{"formula": "trizinc diantimonide", "sg": "C2/m", "xc": "DFT (r2SCAN)", "computed band gap [eV]": 0.00}
{"formula": "MoRu3", "sg": "P63/mmc", "xc": "isotropic Eliashberg theory in PBEsol", "superconducting critical temperature Tc from the isotropic Eliashberg equations [K]": 4.9}
{"formula": "A15 GeMo3", "sg": "Pm-3n", "case": "(221) face", "xc": "DFT (r2SCAN)", "surface energy [J/m2]": 2.76}
{"formula": "ZnAlSbTe", "sg": "Pmm2", "case": "wavelength: 355, thickness: 2000, diameter: 80, bias: 5, gap: HSE06, bands: semilocal", "xc": "AMSET (on r2SCAN's bands)", "μe in the photodiode [cm²/Vs]": 463.2, "hole mobility in the photodiode [cm²/Vs]": 281.9}
{"formula": "rhombohedral trinickel diselenide", "xc": "DFT (r2SCAN)", "crystal density [g/cm^3]": 7.47, "formation energy with respect to competing phases [meV atom⁻¹]": -8, "cohesive energy of the solid [eV/atom]": 4.08, "Fermi-level density of states [per eV per atom]": 0.44, "experimental value": "density 7.287 g/cm³ (rhombohedral, X-ray density)"}
{"formula": "Bi3OSe3", "sg": "P63/m", "xc": "Meep, on r2SCAN", "WGP extinction ratio at 248 nm [dB]": 17.4, "wire-grid transmission for the passed polarisation at 248 nm [%]": 46}
{"formula": "BiCdO3", "sg": "R3", "xc": "strained cells' levels (r2SCAN, without spin-orbit coupling)", "conduction-band deformation potential [eV]": 2.9}
{"formula": "La4InSb2", "sg": "I-42d", "case": "(103) surface", "xc": "r2SCAN+rVV10", "surface energy [J/m2]": 1.01}
{"formula": "Fe6Ta7", "sg": "R-3m", "xc": "r2SCAN, from the optical spectrum", "Drude plasma frequency [eV]": 2.34}
{"formula": "Li7O6Ta", "sg": "R3", "xc": "at 0 K, r2SCAN", "maximum rij^S [pm/V]": 0.97, "maximum clamped EO figure of merit n³r/εr (εr in the field direction) [pm/V]": 0.48, "maximum clamped electro-optic figure of merit n³r [pm/V]": 5.6}
{"formula": "O12W4Zr", "sg": "I4/mmm", "xc": "r2SCAN+rVV10", "crystal density [g/cm^3]": 8.08, "formation energy with respect to competing phases [meV atom⁻¹]": 120, "cohesive energy of the solid [eV/atom]": 6.76, "Fermi-level density of states [per eV per atom]": 0.25}
{"formula": "α-Si3N4", "sg": "P31c", "case": "(10-11) surface", "xc": "r2SCAN+rVV10", "remark": "may be polar", "surface energy [J/m2]": 3.21, "experimental value": "Si3N4 (phase not stated): mean surface energy 1.8 J/m² (powder, clean, not oxidised)"}
{"formula": "C3OS4Sc8", "sg": "R-3m", "xc": "DFT (r2SCAN)", "formation energy per atom [eV/atom]": -1.85}
{"formula": "In7La3Pt4", "sg": "C2/m", "xc": "DFT (r2SCAN)", "atomic volume [Å³ per atom]": 23.2}
{"formula": "Al5ScTi2", "sg": "P4/mmm", "xc": "DFT (PBEsol)", "crystal density [g/cm^3]": 3.47, "formation energy with respect to competing phases [meV atom⁻¹]": 35, "Fermi-level density of states [per eV per atom]": 0.74}
{"formula": "NiTe2V", "sg": "P-3m1", "xc": "r2SCAN+rVV10", "crystal density [g/cm^3]": 7.27, "formation energy with respect to competing phases [meV atom⁻¹]": 105, "cohesive energy of the solid [eV/atom]": 4.03, "Fermi-level density of states [per eV per atom]": 0.54}
{"formula": "HgCd2O3", "sg": "R-3m", "xc": "hybrid DFT (HSE06)", "computed minimum direct band gap [eV]": 1.48, "computed energy gap including spin-orbit interaction [eV]": 1.34}
{"formula": "O10Sn2Ti3", "sg": "Cmm2", "xc": "TASK", "computed difference between the minimum direct gap and the fundamental gap with the TASK functional [eV]": 0.00}
{"formula": "Y3IrGa3", "sg": "C2/m", "xc": "DFT (r2SCAN)", "formation energy per atom [eV/atom]": -0.83}
{"formula": "Li2Tl", "sg": "Cmcm", "xc": "DFT (r2SCAN)", "net spin moment [μB per atom]": 0.00}
{"formula": "chalcopyrite copper indium sulfide", "sg": "I-42d", "xc": "DFT (r2SCAN)", "dω/dP of the highest-frequency Γ-point mode [cm⁻¹ per GPa]": 6.81, "mode Grüneisen parameter of the highest-frequency zone-center phonon": 1.57, "pressure derivative of the highest Raman-active phonon frequency [cm⁻¹ per GPa]": 6.81, "lowest Grüneisen coefficient of Brillouin-zone-centre vibrations with frequencies exceeding 50 cm⁻¹": -0.65, "bulk modulus B under hydrostatic conditions [GPa]": 74, "highest zone-centre vibrational wavenumber excluding the longitudinal-optical (LO) shift [cm⁻¹]": 320, "experimental value": "highest zone-centre phonon 328 cm⁻¹ (infrared spectroscopy)"}
{"formula": "AlHf2", "sg": "I4/mcm", "case": "start: r²SCAN", "xc": "G0W0 from r2SCAN", "inelastic lifetime τ of 2 eV electrons in the G0W0 approximation [fs]": 4.9, "electron IMFP at 2 eV (G0W0) [nm]": 1.8, "G0W0 hole lifetime at 2 eV [fs]": 1.7, "G0W0 hole inelastic mean free path at 2 eV [nm]": 0.8, "electron IMFP at 5 eV (G0W0) [nm]": 0.5}
{"formula": "AlFe4Si3", "sg": "R3", "xc": "DFT (r2SCAN)", "bandwidth of hyperbolic dispersion [eV]": 0.00, "C* value in CIELAB colour space": 2, "L*": 74, "CIELAB red–green component": -2, "CIE b*": 0.7, "minimum plasma energy over polarizations [eV]": 2.40}
{"formula": "Cs2Pd3Se4", "sg": "Fmmm", "xc": "hybrid DFT (HSE06)", "net spin moment [μB per atom]": 0.00}